Computed values

1. CaSnTe₂ (P4/mmm, tetragonal): DFT-LDA volume per atom 30 Å³/atom
2. CsRbCaCl₄ (I4mm, tetragonal), under biaxial strain of +2.4% in the (001) plane: AM05 calculated minimum vertical band gap 5.078 eV
3. MgMoO₄ (P2₁/c, monoclinic): GGA-PBEsol formation energy from the elements -2.3 eV per atom [experiment: MgMoO4 (C2/m): formation enthalpy -1400 kJ/mol (298 K, Kubaschewski's thermochemical tables)]
4. AuSbO₂ (P2₁/m, monoclinic): DFT-LDA direction-averaged hole mass m_h (harmonic mean) 1.117 m_e, Γ-point frequency of the computational cell's topmost phonon branch 615.2 1/cm